DFT results

Formula & Symmetry & Case & Theory & Remark & Result & observed \\
\hline
Ba2HgAl2O6 & R-3m & - & PBE+D3 & - & volume 17 Å^3/atom & - \\
Cr$_{3}$VSi$_{4}$ & R3, No. 146 & under biaxial strain of +0.8% in the (0001) plane & GGA-PBEsol & - & average DOS within approximately ±0.2 eV of the Fermi level 0.918 states/eV per atom; strain energy E$_{s}$ 1.952 meV atom⁻¹; mean in-plane stress (negative in compression) 3.144 GPa & - \\
HfZnO$_{3}$ & R3c, No. 161 & applied [11-20]–[0001] shear of +1.5% & GGA-PBEsol & - & m$_{e}$* 0.39 m₀ & - \\
GeSi$_{2}$N$_{4}$ & P2$_{1}$/m, No. 11 & under biaxial strain of -1% in the (001) plane & GGA-PBEsol & - & maximum distance from Si to its first-shell neighbors 1.747 Å; strain component in the direction normal to (001) 0.777 % & - \\
BiSb$_{3}$SeTe$_{5}$ & R3m, No. 160 & under uniaxial strain of -3% in the [1-100] direction & PBE+D3(BJ) & - & lattice parameter along the a axis 4.176 Å; c lattice constant 59.87 Å; density 6.980 g/cc; mean NN distance 2.987 Å; shortest Sb–neighbor distance in the first coordination shell 2.807 Å; maximum distance from Sb to its first-shell neighbors 3.163 Å & - \\
ordered GeS$_{0.6}$Se$_{1.4}$ & P3m1, No. 156 & lattice parameters set to Sn$_{5}$S$_{3}$Se$_{7}$ values & rev-vdW-DF2 & - & mean NN distance 2.620 Å; average Ge-site bond length (6 nearest neighbors) 2.628 Å & - \\
ReSnS$_{3}$Se & P3m1, No. 156 & - & rVV10 & - & volume 22 Å^3/atom & - \\
InAg$_{2}$ & P6$_{3}$/mmc, No. 194 & - & GGA-PBE & - & volume 20 Å^3/atom & - \\
rock-salt ZrN & Fm-3m & - & GGA-PBE & - & formation energy -1.7 eV/atom & formation enthalpy = -87 kcal/mol, or -1.89 eV/atom (298 K) \\
AlFe$_{2}$BiO$_{6}$ & R3, No. 146 & applied [1-100]–[0001] shear of +1.2% & PBEsol+U & - & total magnetic moment per atom 0.0 Bohr magnetons per atom & - \\
HgPb$_{3}$Se$_{4}$ & R3m, No. 160 & - & DFT-LDA & - & theoretical band gap 0.3 eV & - \\
C16 NiZr$_{2}$ & I4/mcm, No. 140 & under biaxial strain of -1.5% in the (100) plane & GGA-PBEsol & - & volume 18 Å^3/atom & unstrained NiZr2 (I4/mcm): volume = 18.47 Å³/atom (diffraction) \\
Ge$_{2}$As$_{2}$STe$_{4}$ & Cm, No. 8 & - & r²SCAN & - & formation energy 0.0 eV/atom & - \\
CrHfF6 & Fm-3m & - & GGA-PBE & - & total magnetic moment per atom 0.5 Bohr magnetons per atom & - \\
Pt3Cd3Pb2 & Pmm2 & - & GGA-PBE & doubtful & average DOS within approximately ±0.2 eV of the Fermi level 0.384 states/eV per atom & - \\
Li$_{4}$GeCO$_{6}$ & C2, No. 5 & under an applied pressure of 12 GPa & mBJ & - & directionally averaged hole effective mass (harmonic mean) 1.886 m₀ & - \\
cristobalite-type boron orthophosphate & - & under uniaxial strain of -1% in the [110] direction & r²SCAN & - & strain energy E$_{s}$ 0.345 meV atom⁻¹; uniaxial tensile stress (negative in compression) -1.050 GPa & - \\
Ga3AlO6 & R3 & +2.4% uniaxial strain along [1-100], other dimensions held & optB88-vdW & - & theoretical band gap 3.0 eV & Al0.5Ga1.5O3 (alloy, monoclinic beta, C2/m): band gap = 5.15 eV (film, XPS energy loss onset) \\
β-zirconium chloronitride & - & - & r²SCAN & - & directionally averaged hole effective mass (harmonic mean) 0.962 m₀ & - \\
lanthanum lutetium oxide & P3m1, No. 156 & under biaxial strain of +3% in the (0001) plane & revTPSS & - & theoretical lowest direct band-gap energy E$_{dir}$ 3.752 eV & unstrained LaLuO3 (perovskite, Pnma): optical gap = 5.6 eV \\
Au$_{2}$Cu$_{2}$O$_{5}$ & P-3m1, No. 164 & - & PBE+D3(BJ) & - & volume 11 Å^3/atom & - \\
Th$_{2}$AsN$_{2}$ & I4/mmm, No. 139 & under an applied pressure of 2 GPa & PBEsol+SOC & - & average DOS within approximately ±0.2 eV of the Fermi level 0.525 states/eV per atom & - \\
hcp Li & P63/mmc & - & PET-OMat-S (machine-learned potential) & - & lowest q = 0 optical phonon frequency ν$_{opt}$ (minus sign if imaginary) 122.6 cm⁻¹ & - \\
ferroelectric orthorhombic hafnium dioxide & - & - & GGA-PBE & - & lattice parameter along the a axis 5.268 Å; length of lattice vector b 5.048 Å; c lattice constant 5.079 Å; density 10.35 g/cc; mean NN distance 2.068 Å; min. NN distance for Hf 2.039 Å & HfO2 (tetragonal, P42/nmc): density = 10 g/cm³ (high-temperature form) \\
ordered ZrS$_{0.4}$Se$_{1.6}$ & P-3m1, No. 164 & - & PBE+D3(BJ) & - & formation energy -1.4 eV/atom & - \\
ordered WSe$_{1.5}$Te$_{0.5}$ & P-3m1, No. 164 & - & PBE+D3(BJ) & - & formation energy -0.4 eV/atom & - \\
Ca2ZnO2Cl2 & I4/mmm & at 15 GPa & GGA-PBEsol & - & lowest q = 0 optical phonon frequency ν$_{opt}$ (minus sign if imaginary) 129.7 cm⁻¹ & - \\
lithium scandium oxide & I4$_{1}$/amd, No. 141 & - & DFT-LDA & - & m$_{e}$* 0.68 m₀ & - \\
Zr$_{3}$GeO$_{8}$ & P-43m, No. 215 & - & MACE-MPA-0 (machine-learned potential) & without LO-TO splitting & highest-frequency Γ mode without LO–TO splitting 712 cm⁻¹ & - \\
Cu$_{3}$Co$_{4}$ & P3m1, No. 156 & applied [1-100]–[11-20] shear of +3% & GGA-PBEsol & - & mean NN distance 2.414 Å; shortest Cu–neighbor distance in the first coordination shell 2.438 Å; maximum distance from Cu to its first-shell neighbors 2.548 Å & - \\
PbAl2SnO6 & Fm-3m & - & GGA-PBE & - & average DOS within approximately ±0.2 eV of the Fermi level 0.426 states/eV per atom & - \\
cadmium metasilicate & Cm, No. 8 & - & GGA-PBE & - & volume 13 Å^3/atom & CdSiO3 (P21/c): volume = 12.62 Å³/atom (293 K, diffraction) \\